DFT results

| compound | symmetry | lab value | method | remark | result |
|---|---|---|---|---|---|
| MnNi | Pnma | - | r2SCAN | - | max. atomic moment 3.58 μ_B; volume magnetization μ_0M 0.00 T; Fermi-level spin polarization magnitude 0.00 %; energy of the lowest non-ferromagnetic order relative to the ferromagnetic state -174 meV per magnetic atom |
| Gd8IrTa7O32 | C2 | - | r2SCAN | the magnetic order is undecided | max. atomic moment 6.87 μ_B; volume magnetization μ_0M 0.50 T; energy of the lowest non-ferromagnetic order relative to the ferromagnetic state -4 meV per magnetic atom |
| Mn7Si2B6 | I-4m2 | - | r2SCAN | - | max. atomic moment 2.29 μ_B; volume magnetization μ_0M 0.84 T; Fermi-level spin polarization magnitude 4 %; energy of the lowest non-ferromagnetic order relative to the ferromagnetic state -9 meV per magnetic atom |
| Li2VO3 | C2/m | - | r²SCAN+U | - | max. atomic moment 0.78 μ_B; volume magnetization μ_0M 0.00 T; energy of the lowest non-ferromagnetic order relative to the ferromagnetic state -9 meV per magnetic atom |
| Ca2IrPd7Al2 | Pmmm | - | r2SCAN | the magnetic order is undecided | max. atomic moment 0.44 μ_B; volume magnetization μ_0M 0.00 T; Fermi-level spin polarization magnitude 0.00 %; energy of the lowest non-ferromagnetic order relative to the ferromagnetic state 0.0 meV per magnetic atom |
| Mn5SiB2 | I4/mcm | saturation moment per atom 0.7662 μB (polycrystal, 5 K, SQUID magnetometry) | r2SCAN | - | max. atomic moment 2.39 μ_B; volume magnetization μ_0M 1.39 T; Fermi-level spin polarization magnitude 44 %; energy of the lowest non-ferromagnetic order relative to the ferromagnetic state 56 meV per magnetic atom |
| MnFeB2 | Pmc21 | MnFeB2 (alloy, Pnma): saturation moment per atom 0.6816 μB (magnetometry) | r2SCAN | - | max. atomic moment 2.45 μ_B; volume magnetization μ_0M 1.53 T; Fermi-level spin polarization magnitude 11 %; energy of the lowest non-ferromagnetic order relative to the ferromagnetic state 56 meV per magnetic atom |
| BaGd7Sc8O15F | Cm | - | r2SCAN | the magnetic order is undecided | max. atomic moment 6.87 μ_B; volume magnetization μ_0M 0.14 T; energy of the lowest non-ferromagnetic order relative to the ferromagnetic state -5 meV per magnetic atom |